According to PBEsol+U, FeAsI in Pmn21 (remark: without LO-TO splitting) has an ω_max(Γ) of 293 cm^-1.
According to MACE-MPA-0+D3(BJ) (machine-learned potential), Sn4S7Se in R3m (remark: without LO-TO splitting) has an ω_max(Γ) of 326 cm^-1.
At the PW91 level, LiInTe2 in P3m1 (+0.75% (0001) biaxial strain) (remark: without LO-TO splitting) shows an ω_max(Γ) of 326 cm^-1.
According to LDA, YScInN3 in P3m1 (remark: without LO-TO splitting) has an ω_max(Γ) of 599 cm^-1.
According to PET-MAD-S 1.6 (machine-learned potential), In5GaAl2N6Sb2 in Pm (remark: without LO-TO splitting) has an ω_max(Γ) of 728 cm^-1.
At the SevenNet-l3i5 (machine-learned potential) level, GeSi3 in P3m1 (pressure: 1 GPa) (remark: without LO-TO splitting) shows an ω_max(Γ) of 427 cm^-1. In experiments on Si0.75Ge0.25 (diamond-type random alloy, Fd-3m), the highest zone-centre phonon is 502 cm⁻¹ (film, 300 K, Raman scattering).
At the PBEsol level, SnCdS2 in R-3m (on the lattice of PbCdS2) (remark: without LO-TO splitting) shows an ω_max(Γ) of 229 cm^-1.
At the MACE-MPA-0+D3(BJ) (machine-learned potential) level, Mg3CdZn2Te6 in P3m1 (remark: without LO-TO splitting) shows an ω_max(Γ) of 271 cm^-1.
According to SevenNet-0 (machine-learned potential), tetragonal NbRu (-0.5% [110] uniaxial strain) (remark: without LO-TO splitting) has an ω_max(Γ) of 54 cm^-1.
According to rigid-ion Morse (force field), Ba2ZrTiO6 in Fm-3m (remark: without LO-TO splitting) has an ω_max(Γ) of 856 cm^-1.
According to PET-OMat-S (machine-learned potential), L12 TaRh3 (remark: without LO-TO splitting) has an ω_max(Γ) of 219 cm^-1.
At the PBE level, GeTiO3 in R-3 (remark: without LO-TO splitting) shows an ω_max(Γ) of 665 cm^-1.
At the r2SCAN level, Cd3F2Br4 in I4/mmm (remark: without LO-TO splitting) shows an ω_max(Γ) of 495 cm^-1.
According to PET-OMat-S (machine-learned potential), Hf2NbCN2 in I4mm (remark: without LO-TO splitting) has an ω_max(Γ) of 580 cm^-1.
At the SevenNet-l3i5 (machine-learned potential) level, Hf4TiCN4 in R3m (remark: without LO-TO splitting) shows an ω_max(Γ) of 585 cm^-1.
According to PW91, Al4PAs3 in Cm (remark: without LO-TO splitting) has an ω_max(Γ) of 407 cm^-1.